Computed values

Within r2SCAN+D3(BJ), As2S3 (P-1, triclinic) (+2% (001) biaxial strain, out-of-plane dimension fixed) is found to have a m_h* (harmonic average over directions) of 1.319 m₀, a strain energy per atom of 3.361 meV atom⁻¹ and a mean in-plane normal stress in the tension-positive convention of 1.124 GPa.
Within r2SCAN, InGa6P4Sb3 (Cm, monoclinic) (under uniaxial strain of +0.5% in the [010] direction) is found to have a V/N of 24 Å3/atom.
Ga2B4As3Sb3 (P3m1, trigonal) was studied in MN15-L, where its m_h* (harmonic average over directions) equals 0.226 m₀.
Ni2PdIn2 (P3m1) was studied in PET-OMat-S (machine-learned potential) (remark: without LO-TO splitting), where its maximum zone-center phonon frequency (no LO-TO splitting) equals 246 cm-1.
Within evGW@r2SCAN, C10H10Cl2CdN6O2 (P-1, triclinic) is found to have a theoretical band gap of 6.3 eV.
Hf5Fe4Al (P4/mmm) was studied in LDA (remark: doubtful), where its degree of spin polarisation around E_F equals 18.90 %.
Within EAM (force field), FePd8Cu2 (C2/m, monoclinic) (+1% biaxial strain parallel to (001)) is found to have a strain energy per atom of 1.998 meV atom⁻¹ and a mean in-plane normal stress in the tension-positive convention of 2.248 GPa.
Be2CuAlTe4 (I-42m) was studied in HSE06, where its V/N equals 25 Å3/atom.
Cd3In2Al (Cmmm, orthorhombic) was studied in r2SCAN, where its average DOS within approximately ±0.2 eV of the Fermi level equals 0.385 states/eV per atom.
V2InGe (P4/mmm, tetragonal) was studied in LDA, where its average DOS within approximately ±0.2 eV of the Fermi level equals 0.752 states/eV per atom and its Fermi velocity averaged over the Fermi surface equals 3.706 10⁵ m/s.
MnFe4Co4Ni (P4mm) (-3% uniaxial strain along [110]) was studied in PBEsol, where its unit-cell parameter a equals 2.433 angstrom, its lattice constant c equals 17.73 angstrom, its crystallographic density D_x equals 9.071 g cm⁻³, its average nearest-neighbor distance ⟨d_NN⟩ equals 2.417 angstrom, its minimum first-shell distance around Ni equals 2.433 angstrom and its maximum first-shell bond length around nickel equals 2.525 angstrom.
Ba6Ni5O15 (R32, rhombohedral) (+2% (10-10) biaxial strain, out-of-plane dimension fixed) was studied in AK13, where its largest on-site spin moment equals 1.611 μB.
Within LDA, BeAg2SnSe4 (I-42m, tetragonal) (+1% biaxial strain parallel to (001)) is found to have an average DOS within approximately ±0.2 eV of the Fermi level of 0.127 states/eV per atom.
Ta2Ti2WRu3 (P4mm) was studied in WC, where its average DOS within approximately ±0.2 eV of the Fermi level equals 0.485 states/eV per atom.
TaRh3Co3Al (Amm2) was studied in PBEsol, where its compression modulus equals 255 GPa.
ZrTiN2 (C2, monoclinic) (-1.5% biaxial strain parallel to (010)) was studied in r2SCAN, where its unit-cell parameter a equals 10.69 angstrom, its cell length b equals 6.344 angstrom, its lattice constant c equals 5.329 angstrom, its crystallographic density D_x equals 6.515 g cm⁻³, its average nearest-neighbor distance ⟨d_NN⟩ equals 2.142 angstrom and its minimum first-shell distance around Ti equals 2.108 angstrom.
Within vdW-DF2, WMo2VSe8 (P3m1, trigonal) is found to have a V/N of 23 Å3/atom.
Al5MoRh4 (P4/mmm) was studied in r2SCAN+SOC, where its net spin moment equals 0.1 Bohr magnetons per atom.
Within MS-PBEl, ZrPdHg2 (P4/mmm, tetragonal) is found to have an average DOS within approximately ±0.2 eV of the Fermi level of 0.882 states/eV per atom.
Within r2SCAN, IrCo5Ag2 (Amm2, orthorhombic) (under uniaxial strain of +1% in the [001] direction) is found to have an average DOS within approximately ±0.2 eV of the Fermi level of 0.696 states/eV per atom, a degree of spin polarisation around E_F of -64.39 %, a largest on-site spin moment of 2.112 μB, a strain energy per atom of 0.573 meV atom⁻¹ and a σ_uniaxial (tensile > 0) of 1.432 GPa.
Experimentally, TiNi3 (P63/mmc) has a volume of 11.67 Å³/atom (diffraction). Within SevenNet-l3i5 (machine-learned potential), TiNi3 (Pmmn, orthorhombic) is found to have a V/N of 12 Å3/atom.
Lu6As3Sb2Bi (C2/m, monoclinic) was studied in r2SCAN, where its V/N equals 26 Å3/atom.
Within r2SCAN, Zn2Cd2SSe3 (P-42_1m, tetragonal) is found to have an energy at which optical absorption first reaches 10 per micrometre of 3.044 eV, a reflectance at 589 nm of 21.01 %, a 589 nm refractive index of 2.652, an imaginary refractive index (589 nm) of 0.303, a 193 nm refractive index of 2.031 and an imaginary refractive index (193 nm) of 2.136.
Within MACE-MPA-0+D3(BJ) (machine-learned potential), Bi2Sb4Se9 (P-1) is found to have a V/N of 27 Å3/atom.